Simulation summary

The (100) surface of Al4BSb5 [Imm2] (8.4 Å film) was studied in PBEsol, where its surface energy equals 0.6 J/m². A 2D slab of arsenic triselenide [C2/m, #12] (layer count 1) was studied in PBE+D3(BJ), where its mean distance to the nearest neighbour equals 2.523 Å, its height between the outermost atoms equals 5.777 Å, its lattice constant a equals 3.739 Å and its lattice constant b equals 9.384 Å. Within PBE, Mn2SnMoO7 [Cm] is found to have a largest spin moment on one atom of 4.642 μB. The (010) surface of SnGeO4 [P21/c] (4.6 Å film) was studied in MACE-MPA-0 (machine-learned potential), where its surface energy equals 0.9 J/m². Within PBE+D3(BJ), a 2D slab of black arsenic (3-layer stack) is found to have a work function of 4.2 eV. In experiments on As (R-3m), the work function is 3.75 eV (polycrystal, not well substantiated, photoelectric). The (110) surface of AlSb [F-43m] (17.6 Å film) was studied in LAK, where its calculated band gap equals 1.1 eV. In the lab, bulk AlSb (zincblende, F-43m) shows a band gap of 1.62 eV. Within vdW-DF2, a 2D slab of TiSSe [P6₃mc, #186] (layer count 1) (remark: doubtful) is found to have a work function of 5.6 eV. The (001) surface of C49 TiSi2 [Cmcm] (8.9 Å film) was studied in PBEsol, where its mean distance to the nearest neighbour equals 2.469 Å, its distance between the film's outermost nuclei equals 7.352 Å and its shortest distance between two atoms equals 2.371 Å. Ga₂AsCl [Pmn2₁, #31] was studied in PET-OMAD-S (machine-learned potential), where its volume equals 21 Å³ per atom. Within PBEsol, Co₂AgPd [P2/m, #10] is found to have a volume of 13 Å³ per atom. Within PET-MAD-S 1.6 (machine-learned potential), InGaAsSb [Pmm2, #25] is found to have a volume of 29 Å³ per atom. Within PBEsol, the (11-20) surface of RbAsF6 [R-3] (3.8 Å film) is found to have an electron affinity of 3.6 eV. Within PBE, substitutional Ta on the Sn site (Ta_Sn) in SnSi₂Ge₃ [P3m1, #156] (1 out of 4) is found to have a lattice constant a of 4.045 Å, a lattice constant c of 10.22 Å, a mean distance from the doped site to its 4 nearest neighbours of 2.530 Å and a change in volume per atom of -1.642 %. chromium disilicide (110) [I4/mmm, #139] (8.7 Å thick layer) was studied in r2SCAN (remark: doubtful), where its work function equals 4.3 eV. In experiments on CrSi2 (P6222), the work function is 3.7 eV. ordered Li₂S₀.₅Se₀.₅ (11-20) [R-3m, #166] (8.3 Å thick layer) was studied in PBE+D4, where its electron affinity equals 2.1 eV. A neutral Si vacancy in GeSiO4 [P-421m] (24-atom cell, from the pure elements) was studied in RPBE (remark: doubtful: it includes the strain energy of another functional's geometry), where its formation energy equals 13.2 eV. Within PBEsol, a neutral Li interstitial in calcite CaCO3 [R-3c] (40-atom cell) is found to have a largest shift of a host atom of 0.337 Å. GaAlPSb [R3m, #160] was studied in PET-OMAD-S (machine-learned potential), where its formation energy equals -0.3 eV per atom. Within PBEsol, lithium tantalate [C2/m, #12] is found to have a volume of 12 Å³ per atom. When LiTaO3 (R3c) is measured, the volume is 10.57 Å³/atom (293 K, diffraction). Within PBEsol, ordered GeTe₀.₅Se₀.₅ [R3m, #160] is found to have an elastic constant C33 of 57.43 GPa, an elastic constant C44 of 39.11 GPa, a Poisson's ratio (Hill average) of 0.220, a longitudinal speed of sound in a polycrystal of 3.850 km/s, a transverse speed of sound in a polycrystal of 2.307 km/s and an elastic Debye temperature of 263.5 K. Within PBE, ScTi₃N₄ [Pm-3m, #221] is found to have a formation energy of -1.8 eV per atom. Within LDA, substitutional Sb on the S site (Sb_S) (next to 3 Hf) in ordered Hf₀.₅Zr₀.₅S₂ [P-3m1, #164] (1 out of 16) (remark: doubtful: the moment doesn't fit the electron count, so bands are partly filled on this k-mesh) is found to have a net spin moment of the cell of 0.507 μB and a largest spin moment on one atom of 0.219 μB. A neutral Mg vacancy in MgSi2 [R-3m] (48-atom cell) was studied in revPBE+D3(BJ) (remark: doubtful), where its density of states within about 0.4 eV of the Fermi level equals 0.240 states/eV per atom. Substitutional Zn on the Ga site (Zn_Ga) (site 2 of 3) in ordered Ga₁.₅Al₀.₅O₃ [Cm, #8] (11.1% Zn-doped) was studied in PBE, where its net spin moment of the cell equals 1 μB and its largest spin moment on one atom equals 0.091 μB. Within RPBE, the (110) surface of MoFeCuMg [P4mm] (5.6 Å film) is found to have a density of states within about 0.2 eV of the Fermi level of 1.089 states/eV per atom, a spin polarisation near the Fermi level of -22.75 % and a largest spin moment on one atom of 2.678 μB. Within PBEsol, NiCuO₄ [Imma, #74] is found to have a lattice constant a of 5.510 Å, a lattice constant b of 5.716 Å and a lattice constant c of 8.084 Å. The (001) face of galena (lead sulfide) (8.8 Å thick layer) was studied in LDA, where its calculated smallest direct gap equals 0.808 eV. Experimentally, bulk PbS (rocksalt, Fm-3m) has a smallest direct gap of 0.41 eV (300 K, direct). Within PBEsol, zinc blende cadmium selenide (110) (10.8 Å thick layer) is found to have a mean distance to the nearest neighbour of 2.592 Å, a distance between the film's outermost nuclei of 8.966 Å and a shortest distance between two atoms of 2.567 Å. Within PBE, a 2D slab of RuPd₄AlI₂ [I4/mmm, #139] (layer count 1) is found to have a work function of 4.6 eV. Within PET-OMat-S (machine-learned potential), the (110) surface of bcc Fe [Im-3m] (7.9 Å film) is found to have a surface energy of 2.6 J/m². Measurements on Fe (α (bcc), Im-3m) find a mean surface energy of 2.2 J/m². A substitutional Ag atom (Ag_Ni) in fcc nickel (1 out of 27) was studied in PBE, where its lattice constant a equals 3.546 Å, its mean distance from the doped site to its 12 nearest neighbours equals 2.561 Å and its change in volume per atom equals 2.522 %. Within r2SCAN, the neutral W vacancy (V_W) in HfWO₅ [Pmma, #51] (28-site supercell, all Δμ = 0 relative to the elemental phases) (remark: doubtful: it includes the strain energy of another functional's geometry) is found to have a formation energy of 16.9 eV.